Formula, Space group, System, lab value, Theory, Remark, Result
R8 germanium, -, -, "Ge (Fd-3m): volume = 22.64 Å³/atom (298 K, diffraction)", DFT (r2SCAN), -, mean atomic volume 20.8 Å3/atom
InGaSeTe, Cm, "sheet, 3 layers", -, PBE+D3(BJ), doubtful, electron affinity χ 4.32 eV
Bi1 In1 Se2 Te1, R3m, "2D sheet, 3 monolayers", -, optB88-vdW, doubtful, electron affinity χ 5.09 eV
BaPtSi3, I4mm, "K substituting for Ba, 1 in 5", -, DFT (r2SCAN), -, substitutional energy 1.83 eV
hafnium carbide (HfC), P6_3mc, "neutral H_i defect, periodic cell with 32 atoms", -, revPBE, -, calculated largest energy gap near the Fermi level 0.722 eV; calculated energy gap between occupied and unoccupied states 0.000 eV
tetragonal diiron arsenide, -, "(100) surface, 3.7 Å thin film", -, DFT (r2SCAN), -, electronic density of states near the Fermi level (within about 0.2 eV) 0.750 states/eV per atom; spin polarization around the Fermi energy -10.50 %; largest on-site spin moment 2.905 Bohr magnetons
ordered Hg0.4Mg0.6S0.8Se0.2, R3m, -, -, DFT (PBEsol), -, mean atomic volume 24.4 Å3/atom
Al1 In1 N1 Sb1, P3m1, "neutral Sb_Al defect, periodic cell with 36 atoms", -, DFT (PBE), -, electronic density of states near the Fermi level (within about 0.4 eV) 0.259 states/eV per atom